Compound; Symmetry; System; Method; Remark; Result; measured
orthorhombic MgScGe2; Amm2, No. 38; +1.6% biaxial strain parallel to (001), zero out-of-plane strain; LDA; -; "density of states within about 0.2 eV of the Fermi level 0.470 states/eV per atom; mean Fermi velocity 4.081 10⁵ m/s"; -
orthorhombic SrHfO3; Cmcm, No. 63; -; PBEsol; -; "lattice constant a 8.093 Å; lattice constant b 8.194 Å; lattice constant c 8.149 Å; density 7.721 g/cm³; mean distance to the nearest neighbour 2.174 Å; shortest distance from Hf to another atom 2.071 Å"; SrHfO3 (perovskite): density = 7.74 g/cm³ (from unit-cell volume)
GaNbS4; -; sheet; PBE; -; work function 6.03 eV; -
monoclinic Pt3PdGeSi3; Pm, No. 6; -; AM05; -; density of states within about 0.2 eV of the Fermi level 0.237 states/eV per atom; -
rhombohedral Zr2FePd3; R-3m, No. 166; -; PBEsol; -; "density of states within about 0.2 eV of the Fermi level 1.078 states/eV per atom; spin polarisation near the Fermi level -35.05 %; largest spin moment on one atom 2.590 μB"; -
cubic BaF2; -; -; PBEsol; -; "shear modulus (Hill average) 24.75 GPa; Young's modulus (Hill average) 65.39 GPa; elastic constant C11 94.36 GPa; elastic constant C12 44.08 GPa; elastic constant C44 24.49 GPa"; shear modulus = 25.1 GPa (frankdicksonite, 298 K), Young's modulus = 66.8 GPa (298 K, Hill average of single-crystal elastic constants), C11 = 92.08 GPa (298 K, ultrasonic pulse superposition), C12 = 41 GPa (frankdicksonite, single crystal, 298 K), C44 = 25.4 GPa (CaF2 type, single crystal, 298 K)
rhombohedral ordered Sn0.75Si0.25O2; R-3, No. 148; -; LDA; -; hole mass (harmonic mean over directions) 2.177 m_e; -
Sc2GaN3; P-3m1; -; HSE06; -; computed band gap 1.92 eV; -
hexagonal MoSeTe; P-6m2, No. 187; biaxially strained by -3% in the (0001) plane; r2SCAN+D3(BJ); -; "lattice constant a 3.311 Å; lattice constant c 13.76 Å; density 7.690 g/cm³; mean distance to the nearest neighbour 2.605 Å; shortest distance from Te to its first shell of neighbours 2.684 Å; longest distance from Te to its first shell of neighbours 2.684 Å"; -
rhombohedral Co4SnP10; R3m, No. 160; -; PBE; -; magnetic moment 0.00 μB/atom; -
hexagonal MnB2; P6/mmm, No. 191; -; PBEsol; "not the ground state; without LO-TO splitting"; highest zone-center phonon 880 cm-1; -
tetragonal CrTaC2; P4/mmm, No. 123; -; PBEsol; -; "density 10.68 g/cm³; mean distance to the nearest neighbour 2.145 Å; lattice constant a 3.052 Å; lattice constant c 4.291 Å; mean distance from the Cr site to its 6 nearest neighbours 2.154 Å"; -
orthorhombic Mg10GaAs; Amm2, No. 38; -; PBE; doubtful: it includes the strain energy of another functional's geometry; formation energy -0.06 eV/atom; -
α-Fe2O3; -; FM spin arrangement; r2SCAN; -; "lattice constant a 5.094 Å; lattice constant c 13.77 Å; density 5.144 g/cm³; mean distance to the nearest neighbour 1.966 Å"; "Fe2O3 (hematite, R-3c): a = 5.038 Å (powder, natural sample, XRD Rietveld refinement); Fe2O3 (trigonal, R-3c): density = 5240 kg/m³ (293 K)"
rhombohedral RuNiSi4; R-3m, No. 166; at p = 6 GPa; PET-OMat-S (machine-learned potential); -; volume 13.8 Å³/atom; -
monoclinic Ge3Si2C7; Cm, No. 8; biaxially strained by -1.2% in the (100) plane; r2SCAN; -; density of states within about 0.4 eV of the Fermi level 0.152 states/eV per atom; -
Hf3Te4; R-3m; +1.5% biaxial strain in the (0001) plane, other dimensions held; PBE+D3(BJ); doubtful; energy relative to the unstrained cell 3.767 meV/atom; -
MoW2Se6; -; 2D slab; Stillinger-Weber (force field); without LO-TO splitting; highest zone-center phonon 385 cm-1; -
WTe2; -; 2D slab, under an in-plane biaxial strain of +1%; PBEsol; without LO-TO splitting; highest zone-center phonon 247 cm-1; -
rhombohedral Pb5C4Ge; R3m, No. 160; -; revTPSS; -; density of states within about 0.2 eV of the Fermi level 0.186 states/eV per atom; -
TiC2O6; C2; -; MS2; -; computed band gap 3.67 eV; -
hexagonal Zn4InAlO7; P63/mmc, No. 194; -; SevenNet-0 (machine-learned potential); -; elastic constant C44 42.08 GPa; -
orthorhombic VAsBr; Cmmm, No. 65; -; PBEsol; -; "lattice constant a 8.578 Å; lattice constant b 8.954 Å; lattice constant c 3.236 Å; density 5.498 g/cm³; mean distance to the nearest neighbour 2.441 Å; shortest distance from Br to its first shell of neighbours 2.469 Å"; -
Sn5SiGe6; P3m1; +1% biaxial strain in the (11-20) plane; PBE; -; computed band gap 0.00 eV; -